compound & space group & case & functional & computed direct band gap [eV] & observed \\
\hline
orthorhombic magnesium silicon nitride & Pna2$_1$ & (100)-oriented surface, film 10.6 angstroms in thickness & PBE+D3 & 2.334 & MgSiN2 (Pna21): smallest direct gap = 6.35 eV (film, optical transmittance) \\
Ga$_4$Te$_2$SeS & Cm & two-dimensional (2D) nanosheet, 2 monolayers & HSE06@PBE & 1.790 & - \\
CsNa2BO3 & - & (100) film, about 9 Å thick & PBE & 1.742 & - \\
aluminium tribromide (AlBr$_3$) & C2/m & two-dimensional (2D) nanosheet, 3 monolayers & HSE06@PBE & 4.990 & - \\
tin(II) oxide (SnO) & Pbcm & two-dimensional (2D) nanosheet, 2 monolayers & vdW-DF-cx & 2.044 & bulk SnO (P4/nmm): smallest direct gap = 2.5 eV \\
copper aluminium ditelluride (CuAlTe$_2$) & I$\bar{4}$2d & (110)-oriented surface, film 8.5 angstroms in thickness & HSE06 & 2.003 & bulk CuAlTe2 (chalcopyrite, I-42d): band gap = 2.06 eV (300 K) \\
CaMg2Sb2 & - & (0001) film, about 8 Å thick & HSE06@PBE & 2.316 & - \\
tungsten molybdenum sulfide (WMoS$_4$) & Cm & - & HSE06@PBE & 2.143 & Mo0.5W0.5S2 (alloy, 2H, P63/mmc): smallest direct gap = 1.94 eV (80 K, reflectance spectroscopy) \\
HfPtS$_2$Se$_2$ & Pm & two-dimensional (2D) nanosheet, 1L nanosheet & HSE06@PBE & 1.635 & - \\
lead tin telluride (PbSnTe$_2$) & P4/mmm & (110)-oriented surface, film 9.5 angstroms in thickness & LAK & 0.377 & - \\
Zn$_2$STe & P3m1 & (11$\bar{2}$0)-oriented surface, film 4.0 angstroms in thickness & revPBE & 3.218 & - \\
Ga$_4$AlPAs$_4$ & Cm & (010)-oriented surface, film 4.0 angstroms in thickness & HSE06@PBE & 2.530 & - \\
chalcopyrite silver selenogallate & - & - & HSE06@PBE & 1.270 & band gap = 1.83 eV (chalcopyrite, 300 K) \\
GaAlAsSb & Cm & (010)-oriented surface, film 8.4 angstroms in thickness & HSE06@PBE & 1.751 & - \\
Pt$_3$SSe$_5$ & Cm & two-dimensional (2D) nanosheet, 1L nanosheet & rev-vdW-DF2 & 1.379 & - \\
GeSiO$_4$ & P2$_1$/c & (001)-oriented surface, film 4.7 angstroms in thickness & PBE & 4.340 & - \\
lanthanum copper oxide (LaCuO$_2$) & - & (11$\bar{2}$0) surface slab, ~8 Å thick & revTPSS & 2.294 & - \\
BiSbSe$_2$Te & R3m & two-dimensional (2D) nanosheet, 3 monolayers & PBE+D3(BJ) & 0.478 & bulk BiSbSe2Te (tetradymite solid solution, R-3m): band gap = 0.3 eV (77 K, scanning tunneling spectroscopy) \\
wurtzite cadmium(II) telluride & - & - & GLLB-SC & 1.312 & CdTe (P63mc): band gap = 1.47 eV (film, UV-Vis absorption) \\
Cd$_2$ZnS$_2$Se & I$\bar{4}$m2 & (100)-oriented surface, film 8.1 angstroms in thickness & PBEsol & 1.499 & - \\
indium aluminum antimonide (InAlSb$_2$) & P3m1 & - & HSE06@PBE & 1.095 & - \\
CdHgSSe & R3m & - & HSE06 & 0.837 & - \\
Sb$_2$SeTe$_2$ & R3m & two-dimensional (2D) nanosheet, 2 monolayers & HSE06 & 0.593 & bulk Sb2SeTe2 (alloy, R-3m): band gap = 0.24 eV (300 K, infrared transmission) \\
Al$_2$BN$_3$ & Cmc2$_1$ & (100)-oriented surface, film 8.9 angstroms in thickness & LDA & 2.765 & - \\